Calculated properties

Task: estimate the PET-OMAD-S (machine-learned potential) result for ZrNbSi2O8 (I-4m2) (ε_biax = +1.5% in the (110) plane).
Answer: volume 10.8 Å³ per atom

Task: estimate the PBE result for a sheet of PbSnNF (-2.4% biaxial strain in its plane).
Answer: electron affinity 5.04 eV

Task: estimate the PBE result for Mg3Sb2P4 (P-43m) (remark: without LO-TO splitting).
Answer: highest zone-center phonon frequency 316 cm⁻¹

Task: estimate the PBE result for a sheet of TaHf3S6Se2 (+3% in-plane biaxial strain).
Answer: density of states within about 0.2 eV of the Fermi level 0.368 states/eV per atom, energy relative to the unstrained cell 19.43 meV/atom and mean in-plane stress, positive in tension 2.570 N/m

Q: What does PBE give for ordered Sn0.25Si0.25Ge0.5 (P-4m2)?
A: The elastic constant C44 is 47.15 GPa.

Task: estimate the r2SCAN+D3(BJ) result for orthorhombic tridymite (SiO2) (C222_1) (remark: doubtful).
Answer: hole mass (harmonic mean over directions) 2.577 m_e

Task: estimate the PBEsol result for intermetallic Fe3CoNi8 (Pmmm).
Answer: net magnetic moment 1.26 μB per atom

Task: estimate the PBE result for intermetallic Mg7V (I4/mmm).
Answer: lattice constant a 6.280 Å, lattice constant c 8.714 Å, density 2.136 g/cm³, mean distance to the nearest neighbour 3.111 Å, shortest distance from Mg to its first shell of neighbours 3.111 Å and longest distance from Mg to its first shell of neighbours 3.140 Å

Task: estimate the PBE result for LaPd2Ga3 (P6/mmm).
Answer: volume 19.0 Å³ per atom
When it is measured, the volume is 18.29 Å³/atom (diffraction).

Q: What does WC give for intermetallic LaPt3Ga2 (P6/mmm) (ε_biax = +3% in the (0001) plane)?
A: The volume is 18.8 Å³ per atom.

Task: estimate the PBEsol result for Rb5Ag3 (P3m1).
Answer: density of states within about 0.2 eV of the Fermi level 0.534 states/eV per atom

Task: estimate the revPBE result for HfO2 (Pbca).
Answer: volume 12.0 Å³ per atom
Experimentally, HfO2 (Pbca) has a volume of 11.04 Å³/atom (diffraction).